Computed values

Task: estimate the LAK result for substitutional Cl on the S site (Cl_S) in CsLaS2 (cesium lanthanum sulfide) (R-3m, #166) (substitution level 1/14) (remark: doubtful: it includes the strain energy of another functional's geometry).
Answer: substitution energy E_sub 0.35 eV

Task: estimate the PBEsol result for the (10-10) face of Cu-Bi compound CuBi (P63/mmc, #194) (7.5 Å thick layer).
Answer: density of states within about 0.2 eV of the Fermi energy 0.306 states/eV per atom

Task: estimate the LDA result for the (1 1 1) face of L12 AlFe3 (6.2 Å thick layer).
Answer: work function 4.92 eV

Q: What does PET-MAD-S 1.6 (machine-learned potential) give for a 2D slab of SnGe3S4Se4 (remark: doubtful: the cell and its end members may not have kept one structure)?
A: The mixing enthalpy ΔH_mix with respect to SnSSe and GeSSe in the same 2D structure is 21.48 meV per atom.

Q: What does LDA give for Sn substituting for Si (next to 3 Ni and 6 Pd) in PdNiSi (P31m) (1 in 9)?
A: The density of states within about 0.4 eV of the Fermi energy is 0.235 states/eV per atom.

Task: estimate the PBE result for SnGe3 (P3m1).
Answer: lattice parameter along the a axis 4.220 angstrom, c lattice constant 6.976 angstrom, density 5.195 g cm⁻³, avg. NN distance r_NN 2.551 angstrom and d_min (non-H atoms only) 2.507 angstrom

Q: What does r²SCAN give for substitutional Al on the Si site (Al_Si) (site 2 of 2) in NbTaTi2Si4 (niobium tantalum titanium silicide) (Pmmm, #47) (substitution level 1/16)?
A: The lattice parameter along the a axis is 3.574 angstrom, the b lattice parameter is 4.506 angstrom, the c lattice constant is 7.546 angstrom, the average bond length at the dopant site (12 nearest neighbors) is 2.773 angstrom and the ΔV_atom/V_atom is 0.591 %.

Task: estimate the LDA result for ordered In0.5Al1.5O3 (R3, #146).
Answer: CBM effective mass 0.38 m_e

Q: What does PBEsol give for TiNiSi4 (titanium nickel silicide) (R-3m, #166)?
A: The lattice parameter along the a axis is 3.641 angstrom, the c lattice constant is 22.65 angstrom, the density is 4.194 g cm⁻³, the avg. NN distance r_NN is 2.353 angstrom and the shortest interatomic contact is 2.284 angstrom.

Q: What does PBE give for the (1 0 0) face of FeNiB2 (iron nickel boride) (Pmn21, #31) (7.7 Å thick layer) (remark: doubtful)?
A: The density of states within about 0.2 eV of the Fermi energy is 0.518 states/eV per atom.

Task: estimate the PET-MAD-S 1.6 (machine-learned potential) result for CsRbW4O12 (cesium rubidium tungsten oxide) (F-43m, #216).
Answer: highest Γ-point phonon frequency of the simulation cell 685.1 1/cm

Q: What does PBE give for substitutional Ga on the Zn site (Ga_Zn) (site 6 of 6) in Zn6STe5 (Cm, #8) (substitution level 1/18)?
A: The lattice parameter along the a axis is 15.92 angstrom, the b lattice parameter is 4.295 angstrom, the c lattice constant is 10.26 angstrom, the average bond length at the dopant site (4 nearest neighbors) is 2.779 angstrom and the ΔV_atom/V_atom is 1.129 %.

Q: What does MACE-MPA-0 (machine-learned potential) give for Cu2OSe (P-4m2)?
A: The C44 is 3.43 GPa.

Q: What does PBEsol give for ZrSnGe2O8 (C222, #21)?
A: The Hill shear modulus is 56.65 GPa, the VRH Young's modulus is 153.0 GPa, the highest Γ-point phonon frequency of the simulation cell is 816.2 1/cm, the enthalpy of mixing ΔH_mix from the I-4m2 end members SnGeO4 and ZrGeO4 is 8.612 meV per atom, the isotropic Poisson ratio (VRH) is 0.350 and the polycrystalline longitudinal sound velocity is 6.737 km/s.

Task: estimate the PBE result for a neutral O-site vacancy (V_O) (site 2 of 4) in K3Ta2NbO9 (potassium tantalum niobium oxide) (P4/mmm, #123) (30-atom cell, chemical potentials of the pure elements) (remark: doubtful: it includes the strain energy of another functional's geometry).
Answer: E_f 5.52 eV

Q: What does PBEsol give for the (0 0 1) face of MnP-type NiSi (Pnma, #62) (5.5 Å thick layer)?
A: The density of states within about 0.2 eV of the Fermi energy is 0.564 states/eV per atom.

Q: What does PET-OMAD-S (machine-learned potential) give for the Ti-Zn-Rh compound Ti2Zn5Rh (I4/mmm, #139)?
A: The atomic volume is 14.2 Å^3/atom.

Q: What does rev-vdW-DF2 give for NbMo3S4Se4 (Pm, #6)?
A: The density of states within about 0.4 eV of the Fermi energy is 0.337 states/eV per atom.

Task: estimate the r²SCAN result for MgSc2Ga2 (P4/mbm).
Answer: lattice parameter along the a axis 7.190 angstrom, c lattice constant 3.848 angstrom, density 4.236 g cm⁻³, avg. NN distance r_NN 2.701 angstrom and shortest interatomic contact 2.518 angstrom
In the lab, it shows a = 7.158, c = 3.917 Å (293 K, diffraction).

Task: estimate the PBEsol result for P substituting for N (next to 2 Nb and 3 Ta) in TaNbN2 (P-6) (1 in 18).
Answer: substitution energy E_sub 3.95 eV

Task: estimate the PET-OMAD-S (machine-learned potential) result for the (110) surface of Li2SiO3 (Cmc21) (4.6 Å film).
Answer: surface formation energy 1.57 J m⁻²

Task: estimate the PET-OMat-S (machine-learned potential) result for NbSiC2 (P3m1, #156).
Answer: bulk modulus B 186 GPa

Q: What does r2SCAN+SOC give for a film with its surfaces parallel to the (100) planes of Nb-Mo compound NbMo5 (~8 Å thick ({111} of the parent cubic lattice), outermost Mo replaced by Ta)?
A: The work function is 3.79 eV.

Q: What does r²SCAN give for a 2D slab of NbMoS4 (niobium molybdenum sulfide)?
A: The density of states within about 0.4 eV of the Fermi energy is 0.424 states/eV per atom.